| Compound | Space group | lab value | Functional | ω_min at cell-doubling q-points (r2SCAN, negative if imaginary) [1/cm] | Largest vibrational wavenumber at the Brillouin-zone centre (r2SCAN, LO shift omitted) [1/cm] | r2SCAN frequency of the lowest optical mode at Γ (negative values denote imaginary frequencies) [1/cm] | Phonon DOS centroid (r2SCAN) [1/cm] | Zero-point energy (r2SCAN) [meV atom⁻¹] | First phonon band gap edge ratio from r2SCAN (upper/lower, 1 when there is no gap) |
|---|---|---|---|---|---|---|---|---|---|
| Ag4CuI5 | No. 12 | - | r2SCAN+rVV10, harmonic | 14 | 148 | 21 | 79 | 14.6 | 1.05 |
| TmScRh2Te2 | I-42d | - | r2SCAN+rVV10, harmonic | 61 | 238 | 95 | 148 | 27.6 | 1.14 |
| monazite-type calcium sulphate | No. 14 | CaSO4 (Cmcm): highest zone-centre phonon 1160 cm⁻¹ (Raman) | r2SCAN+rVV10, harmonic | 63 | 1185 | 86 | 493 | 91.6 | 1.22 |